Q: What does r2SCAN+U give for GaTi₃O₆ in Pna2₁, #33?
A: The net magnetic moment μ is 0.00 μ_B/atom.

Task: estimate the r²SCAN result for BeO in Pa-3.
Answer: net magnetic moment μ 0.00 μ_B/atom

Task: estimate the r²SCAN result for Ca4AuSb3 in C2/m.
Answer: net magnetic moment μ 0.00 μ_B/atom

Task: estimate the r2SCAN+rVV10 result for V₃PdSb₃ in Cm, #8.
Answer: net magnetic moment μ 0.00 μ_B/atom

Task: estimate the r2SCAN+rVV10 result for RbSrSb in P4/nmm, #129.
Answer: net magnetic moment μ 0.00 μ_B/atom

Q: What does r2SCAN+rVV10 give for ordered Ni₃CuGe₃.₅Si₀.₅ in Pm, #6?
A: The net magnetic moment μ is 0.00 μ_B/atom.

Task: estimate the r2SCAN+rVV10 result for molybdenum monoarsenide in P6̄m2, #187.
Answer: net magnetic moment μ 0.00 μ_B/atom

Q: What does r²SCAN give for VTcO₄ in I4₁md, #109?
A: The net magnetic moment μ is 0.00 μ_B/atom.

Task: estimate the r²SCAN result for BaGa₂MoS₆ in P1, #1.
Answer: net magnetic moment μ 0.00 μ_B/atom

Q: What does r²SCAN give for Sr2CrRuO6 in Fm-3m?
A: The net magnetic moment μ is 0.00 μ_B/atom.

Task: estimate the r²SCAN result for SrW₂O₇ in P1, #1.
Answer: net magnetic moment μ 0.00 μ_B/atom

Q: What does r2SCAN+rVV10 give for CuMgCrTe3 in Pmmm?
A: The net magnetic moment μ is 0.00 μ_B/atom.

Q: What does r²SCAN give for ScTiIr2 in Fm-3m?
A: The net magnetic moment μ is 0.17 μ_B/atom.

Q: What does r2SCAN+U give for NaCu3Os4O12 in Im-3?
A: The net magnetic moment μ is 0.00 μ_B/atom.

Q: What does r2SCAN+rVV10 give for Ge₂SiP₄ in Pnnm, #58?
A: The net magnetic moment μ is 0.00 μ_B/atom.

Task: estimate the r²SCAN result for PaCo2 in I41/amd.
Answer: net magnetic moment μ 0.31 μ_B/atom

Task: estimate the r2SCAN+U result for MgMn3O4 in P63mc.
Answer: net magnetic moment μ 0.00 μ_B/atom

Task: estimate the r²SCAN result for Mn4FeCo7Zn8 in P1.
Answer: net magnetic moment μ 1.43 μ_B/atom

Q: What does r²SCAN give for Rh(BF4)F2 in P-1?
A: The net magnetic moment μ is 0.00 μ_B/atom.

Q: What does r²SCAN give for Mg₃Au₂Al₅ in C2/m, #12?
A: The net magnetic moment μ is 0.00 μ_B/atom.

Task: estimate the r2SCAN+U result for Fe₂MoO₆ in Pm, #6.
Answer: net magnetic moment μ 0.00 μ_B/atom

Task: estimate the r²SCAN result for CaNiN₂ in Pccm, #49.
Answer: net magnetic moment μ 0.00 μ_B/atom

Task: estimate the r²SCAN result for YSc₂O₄ in Pm, #6.
Answer: net magnetic moment μ 0.02 μ_B/atom

Task: estimate the r²SCAN result for BaCu₃SbO₅ in C2/c, #15.
Answer: net magnetic moment μ 0.00 μ_B/atom

Task: estimate the r2SCAN+rVV10 result for GaSiSb in I4₁md, #109.
Answer: net magnetic moment μ 0.00 μ_B/atom

Task: estimate the r²SCAN result for V₄CoC₄ in I4/mmm, #139.
Answer: net magnetic moment μ 0.16 μ_B/atom

Q: What does r2SCAN+rVV10 give for HfSn3O5 in C2/m?
A: The net magnetic moment μ is 0.00 μ_B/atom.

Q: What does r2SCAN+rVV10 give for Co2TaAl in Fm-3m?
A: The net magnetic moment μ is 0.50 μ_B/atom.
When it is measured, the saturation moment per atom is 0.375 μB.

Task: estimate the r2SCAN+U result for Mn5SiO12 in Cmmm.
Answer: net magnetic moment μ 0.17 μ_B/atom

Task: estimate the r²SCAN result for ordered AgHg₀.₅Zn₀.₅F₂ in I4̄2m, #121.
Answer: net magnetic moment μ 0.00 μ_B/atom

Task: estimate the r²SCAN result for HfO in P-62m.
Answer: net magnetic moment μ 0.00 μ_B/atom

Task: estimate the r²SCAN result for PtHfTeSe₆ in P3m1, #156.
Answer: net magnetic moment μ 0.00 μ_B/atom